1. HfMgTi$_{2}$Sb$_{2}$ [I4mm], on the lattice of HfMgTi2Bi2: SevenNet-0 (machine-learned potential) B$_{0}$ 41 GPa
2. Hf$_{2}$ZrTiSi$_{4}$ [Pm]: DFT (LDA) (remark: doubtful: it includes the strain energy of another functional's geometry) enthalpy of formation -0.9 eV per atom
3. ZrTiPd2Si2 [R3m]: OFR2 m$_{e}$* 0.98 m_e
4. HRhS$_{2}$ [Pmn2$_{1}$], +1.6% biaxial strain in the (010) plane: r2SCAN+D3(BJ) cell volume per atom 16 Å3/atom
5. C$_{4}$H$_{4}$I$_{2}$HgN$_{2}$ [C2/c]: HSE06+D3(BJ) B$_{0}$ 9 GPa
6. BaLaMn$_{2}$S$_{5}$ [P4/mmm]: DFT-PBEsol net spin moment 0.9 μ_B/atom
7. SrTa$_{2}$Nb$_{2}$O$_{11}$ [Cm]: DFT-PBEsol cell volume per atom 15 Å3/atom
8. SrLa2Te2F4 [I4/mmm], -1% uniaxial strain along [001]: HSE12s calculated lowest direct bandgap 1.321 eV
9. Al3PO7 [R3m]: evGW@r2SCAN calculated lowest direct bandgap 9.310 eV
10. Pd$_{9}$Ni$_{2}$Au [P4/mmm], at 3 GPa: PET-OMat-S (machine-learned potential) cell volume per atom 15 Å3/atom
11. In$_{3}$GaAs$_{2}$Sb$_{2}$ [Pmm2]: N12 (remark: without LO-TO splitting) highest optical phonon frequency at Γ 222 cm^-1
12. PdAg$_{5}$ [Cmmm]: DFT-r2SCAN enthalpy of formation -0.1 eV per atom
13. In$_{2}$Al$_{3}$P$_{4}$Sb [Imm2]: PET-OMat-S (machine-learned potential) Voigt–Reuss–Hill shear modulus 35.57 GPa, Hill-averaged Young's modulus 90.01 GPa, Voigt-Reuss-Hill Poisson ratio ν$_{VRH}$ 0.265, H$_{V}$ (empirical estimate) 5.371 GPa, polycrystalline longitudinal sound velocity 5.451 km/s, speed of sound (shear waves, polycrystal) 3.082 km/s
14. Li3CuCl4 [R3m]: DFT-r2SCAN m$_{e}$* 0.47 m_e
15. CdB$_{2}$O$_{4}$ [I4/m], -2.4% uniaxial strain along [001]: DFT-HSE06 calculated lowest direct bandgap 5.170 eV, hole effective mass m$_{h}$* harmonically averaged over directions 1.510 m_e, strain energy E$_{s}$ 8.065 meV/atom, uniaxial stress (+ tensile, − compressive) -9.680 GPa
16. Ag$_{2}$CuAl$_{3}$ [P4/mmm]: DFT-PBEsol DOS within ~0.2 eV of E$_{F}$ 0.369 states/eV per atom
17. In$_{2}$Al$_{5}$As$_{4}$P$_{3}$ [R3m]: DFT-PBEsol cell volume per atom 23 Å3/atom
18. C$_{8}$H$_{10}$BrNO [P$\bar{1}$]: HSE06+D3 cell volume per atom 10 Å3/atom [experimental value: volume 10.09 Å³/atom (295 K, diffraction)]
19. Pb$_{4}$ZnSe$_{4}$Te [P3m1]: PET-OMAD-S (machine-learned potential) B$_{0}$ 41 GPa
20. Bi$_{2}$RuFeO$_{6}$ [P4/mmm]: DFT-r2SCAN enthalpy of formation -1.1 eV per atom
21. Lu$_{5}$BiSe$_{4}$ [Immm]: DFT-PBEsol (remark: without LO-TO splitting) highest optical phonon frequency at Γ 195 cm^-1
22. Pt$_{4}$CoNi$_{5}$ [P4/mmm]: DFT (LDA) net spin moment 0.6 μ_B/atom
23. LaNiO$_{3}$ [R$\bar{3}$c], +1.2% uniaxial strain along [1-100]: PBEsol+DMFT largest screened d-shell local moment in the paramagnetic phase 0.537 μ_B, maximum equal-time d-shell moment 1.343 μ_B, QP mass enhancement 2.596
24. NaMgAsI$_{6}$ [P312]: AM05 (remark: doubtful) hole effective mass m$_{h}$* harmonically averaged over directions 2.084 m_e